Q: What does HSE06 give for LaFeO$_{3}$ (lanthanum iron oxide) (space group #221)?
A: The largest single-site spin moment (m$_{max}$) is 4.249 Bohr magnetons.
Experiment gives LaFeO3 (orthorhombic perovskite, Pnma) an ordered moment of 4.6 μB (for Fe).

Task: estimate the LDA result for CuInNi (space group #156).
Answer: atomic volume 13 Å³ per atom

Q: What does PBE give for Al$_{2}$GaN$_{4}$Sc (space group #8) (5 GPa)?
A: The a-axis lattice constant is 11.74 angstrom, the lattice constant b is 3.215 angstrom, the lattice constant c is 5.569 angstrom, the theoretical density is 4.031 g/cm³, the average nearest-neighbor distance is 1.917 angstrom and the minimum distance from Al to its nearest neighbors is 1.872 angstrom.

Task: estimate the PBEsol result for ScTaO$_{4}$ (scandium orthotantalate) (space group #4) (+4.5% isotropic strain within the (100) plane).
Answer: directionally averaged hole effective mass (harmonic mean) 1.013 m0, strain-induced change in total energy 48.37 meV atom⁻¹ and half-trace of the in-plane stress tensor (compression negative) 14.66 GPa

Q: What does PBE give for Mo$_{2}$Nb (space group #164) (sheared by +4.5% between the [1$\bar{1}$00] and [0001] axes)?
A: The DOS near E$_{F}$ (about ±0.2 eV) is 0.561 states/eV per atom, the strain-induced change in total energy is 11.79 meV atom⁻¹ and the shearing stress (τ) is 5.155 GPa.

Q: What does vdW-DF-cx give for SSeW (space group #160) (3 GPa)?
A: The calculated E$_{g}$^dir is 1.880 eV.
Measurements on SSeW (alloy, P63/mmc) find an optical gap of 1.77 eV (1 layer, micro-photoluminescence peak).

Q: What does PBEsol+D3(BJ) give for AlGaInP$_{3}$ (space group #8)?
A: The directionally averaged hole effective mass (harmonic mean) is 0.260 m0.

Task: estimate the PBEsol+D3(BJ) result for GeMg$_{2}$O$_{6}$Sn (space group #9) (+1.5% isotropic strain within the (100) plane).
Answer: calculated E$_{g}$^dir 2.224 eV

Q: What does PBE0@PBE give for Cd$_{2}$Se$_{3}$Zn (space group #156)?
A: The calculated VBM–CBM gap is 2.1 eV.
When Cd2Se3Zn (alloy, P63mc) is measured, the band gap is 1.99 eV (295 K, photoluminescence).

Q: What does HSE06 give for anatase (titanium(IV) oxide) (ε_[001] = -2%, uniaxial)?
A: The calculated VBM–CBM gap is 3.5 eV.
Measurements on unstrained TiO2 (anatase, I41/amd) find a band gap of 3.2 eV.

Task: estimate the PBE+D3(BJ) result for AlB7N8 (space group Cmm2) (-1% uniaxial strain along [001]).
Answer: a-axis lattice constant 5.204 angstrom, lattice constant b 12.94 angstrom, lattice constant c 4.434 angstrom, theoretical density 2.388 g/cm³, average nearest-neighbor distance 1.462 angstrom and minimum distance from N to its nearest neighbors 1.386 angstrom

Task: estimate the PBE result for AgLaO$_{6}$Sn$_{2}$ (space group #123) (8 GPa).
Answer: a-axis lattice constant 3.988 angstrom, lattice constant c 8.179 angstrom, theoretical density 7.405 g/cm³ and average nearest-neighbor distance 2.165 angstrom

Task: estimate the PBEsol result for InN$_{4}$Sc$_{3}$ (space group #6) (at the lattice parameters of InGa$_{3}$N$_{4}$) (remark: doubtful).
Answer: directionally averaged hole effective mass (harmonic mean) 2.230 m0

Q: What does PBE give for FeMnO$_{6}$P$_{2}$ (space group #146) (-0.5% isotropic strain within the (0001) plane)?
A: The a-axis lattice constant is 5.595 angstrom, the lattice constant c is 17.18 angstrom, the theoretical density is 2.873 g/cm³, the average nearest-neighbor distance is 1.658 angstrom, the minimum distance from Mn to its nearest neighbors is 2.026 angstrom and the distance from Mn to its farthest first-shell neighbor is 2.026 angstrom.

Task: estimate the PBE+D3(BJ) result for HfSSe (space group #156) (-1.2% isotropic strain within the (0001) plane).
Answer: average electron effective mass 0.44 m0

Task: estimate the PBE+D3 result for Ca2As (space group Fm-3m).
Answer: DOS near E$_{F}$ (about ±0.2 eV) 0.422 states/eV per atom and average band velocity magnitude at E$_{F}$ 5.264 10⁵ m/s